Simulation summary

## Nb2OsH2 (space group I4/mmm, #139)
DFT (r2SCAN) results
mean atomic volume: 10.7 Å³ per atom

## K3ZnH5 (space group I4/mcm, #140)
r2SCAN+rVV10 results
mean atomic volume: 16.8 Å³ per atom
experiment: volume 17.83 Å³/atom (diffraction)

## SmMo2Si2C (space group P4/mmm, #123)
DFT (r2SCAN) results
mean atomic volume: 15.8 Å³ per atom

## VBO4 (space group I-4, #82)
DFT (r2SCAN) results
mean atomic volume: 14.0 Å³ per atom

## RaCaRh2H6 (space group Fm-3m, #225)
DFT (r2SCAN) results
mean atomic volume: 11.3 Å³ per atom

## Hf2TcH (space group I-4m2, #119)
DFT (PBEsol) results
mean atomic volume: 14.5 Å³ per atom

## PbTe (space group P63/mmc)
r2SCAN+rVV10 results
mean atomic volume: 34.9 Å³ per atom
experiment: PbTe (Fm-3m): volume 33.36 Å³/atom (120 K, diffraction)

## monoclinic CuF2
r2SCAN+rVV10 results
mean atomic volume: 11.3 Å³ per atom
experiment: volume 11.45 Å³/atom (diffraction)

## Ti2NbZnC (space group P4/mmm, #123)
DFT (PBE) results
mean atomic volume: 14.8 Å³ per atom

## BaAl2Se4 (space group P4/nbm, #125)
r2SCAN+rVV10 results
mean atomic volume: 28.5 Å³ per atom

## YPdGa2 (space group Cmcm, #63)
DFT (r2SCAN) results
mean atomic volume: 18.3 Å³ per atom

## NbMo5 (space group P-3m1)
DFT (r2SCAN) results
mean atomic volume: 16.0 Å³ per atom